## tetragonal TiPbO$_3$
r2SCAN+rVV10 results
flatness of the equilibrium crystal shape: 1.09
Wulff-shape surface energy Σγ_hkl A$_{hkl}$/ΣA_hkl: 1.11 J/m2

## Al$_2$NiS$_4$ (space group P-3m1)
r2SCAN+rVV10 results
energy barrier for interlayer sliding: 1.35 meV/Å²
sliding barrier ΔE$_{slide}$ (larger value if there are two inequivalent gaps): 1.35 meV/Å²

## BN (space group R3m), Be on B's site
the study of a defect (r2SCAN, against HSE06's band edges) results
formation energy of the defect with the Fermi level at mid-gap, under growth conditions that favour it: -0.59 eV

## CsIr10Zn4Al4As2 (space group P4/mmm)
DFT (r2SCAN) results
formation enthalpy: -0.6 eV atom⁻¹

## Cs2PdO2 (space group I4/mmm)
r2SCAN+rVV10 results
calculated density: 5.04 g/cm3
E$_{hull}$ (compound itself excluded from the hull): 99 meV atom⁻¹
atomization energy per atom: 3.38 eV atom⁻¹

## AlGeTe (space group P-3m1)
hybrid DFT (HSE06) results
calculated minimum direct band gap: 1.43 eV
calculated E$_{gap}$ with SO coupling: 1.13 eV

## K4SnSe4 (space group P-43n)
r2SCAN+rVV10 results
atomic volume: 34 Å3/atom

## InOF (space group P6$_3$mc)
r2SCAN+rVV10 results
atomic volume: 12 Å3/atom
measured: InOF (Fddd): volume = 12.48 Å³/atom (diffraction)